Calculated properties

DFT-r2SCAN run on Sn3Ge8Si (P3m1) finished: unit-cell edge length a = 4.146 angstrom, unit cell dimension c = 20.57 angstrom, ρ_calc = 5.235 g/cm³, mean NN distance = 2.499 angstrom, min. Sn–1NN distance = 2.588 angstrom, d_max from Sn to its first coordination shell = 2.662 angstrom
SCAN+rVV10 run on InNi2Sn (P4/mmm) finished: cell volume per atom = 15 A^3/atom
DFT-HSE06 run on RuGe2 (I4/mcm) finished: Debye temperature derived from elastic moduli = 416.0 K
DFT-HSE06 run on ordered Zn0.5Hg0.5S (P3m1) finished: calculated Eg (direct) = 1.253 eV
MACE-MPA-0 (machine-learned potential) run on ZrNbTiN3 (P6_322) finished: frequency of the lowest Γ-point optical mode (negative values denote imaginary frequencies) = 129.0 1/cm
MACE-MPA-0 (machine-learned potential) run on WRu2Ni (P4/mmm), under uniaxial strain of +1% in the [001] direction (remark: without LO-TO splitting) finished: highest optical phonon frequency at Γ = 203 1/cm
HSE12 run on V4CN3 (P2/m) finished: D(E) averaged from about 0.2 eV below to about 0.2 eV above EF = 0.313 states/eV per atom
HSEsol run on YVO4 (I41/amd), +1% uniaxial strain along [001] finished: calculated Eg (direct) = 4.342 eV; vs lab value: unstrained YVO4 (zircon, I41/amd): band gap = 3.8 eV (single crystal, optical absorption and reflectance)
DD-PBE0 run on InGa2P3 (P3m1), -1.6% isotropic strain within the (0001) plane finished: calculated Eg (direct) = 1.594 eV
DFT-r2SCAN run on SiGe (P-6m2) finished: unit-cell edge length a = 3.905 angstrom, unit cell dimension c = 6.452 angstrom, ρ_calc = 3.925 g/cm³, mean NN distance = 2.380 angstrom, min. Ge–1NN distance = 2.396 angstrom, d_max from Ge to its first coordination shell = 2.466 angstrom
SOGGA run on MoW5Ru2C2N2 (C2) finished: D(E) averaged from about 0.4 eV below to about 0.4 eV above EF = 0.492 states/eV per atom, E_mix (ref. Mo3RuCN and W3RuCN, both Imm2) = -7.244 meV atom⁻¹
DFT-PBEsol run on TaCu2Ga3 (P4/mmm) finished: cell volume per atom = 14 A^3/atom
DFT-r2SCAN run on ScPt (Cmcm) finished: frequency of the lowest Γ-point optical mode (negative values denote imaginary frequencies) = 78.74 1/cm
DFT-PBEsol run on Na2Li2HfO4 (C2/m) finished: Debye temperature derived from elastic moduli = 451.8 K
DFT-r2SCAN run on Nb5Zn (P-62m) finished: ρ_calc = 8.250 g/cm³, mean NN distance = 2.895 angstrom, unit-cell edge length a = 5.027 angstrom, unit cell dimension c = 4.875 angstrom, average nearest-neighbor distance at the 12-coordinate Nb site = 2.930 angstrom
rMS-RPBEl run on LaLuV2O8 (I-4m2), +1% isotropic strain within the (001) plane finished: cell volume per atom = 15 A^3/atom
DFT-r2SCAN run on Hf2PdAl3 (R-3m) finished: cell volume per atom = 17 A^3/atom
DFT-HSE06 run on SrAu2MgGe (Imm2) finished: enthalpy of formation = -0.6 eV per atom
DFT-HSE06 run on Mg3IrGa3Ge2 (P-62m) (remark: doubtful) finished: D(E) averaged from about 0.2 eV below to about 0.2 eV above EF = 0.336 states/eV per atom
DFT-r2SCAN run on Sc2Au4ZnGa (P4/mmm) finished: ρ_calc = 12.00 g/cm³, mean NN distance = 2.828 angstrom, unit-cell edge length a = 4.590 angstrom, unit cell dimension c = 6.656 angstrom, average nearest-neighbor distance at the 8-coordinate Au site = 2.835 angstrom
MS0 run on TiNb2Mo (F-43m) finished: cell volume per atom = 17 A^3/atom
HSE06+D3(BJ) run on Zn3Sb6Se2S (Cm) finished: enthalpy of formation = -0.3 eV per atom
SG4 run on Sc2PtPd (Fm-3m) finished: cell volume per atom = 17 A^3/atom
SevenNet-l3i5 (machine-learned potential) run on Ga3Al2N4As (R3m) (remark: doubtful: it relaxed to a cell whose proportions differ from the given one's by over 8%; without LO-TO splitting) finished: highest optical phonon frequency at Γ = 732 1/cm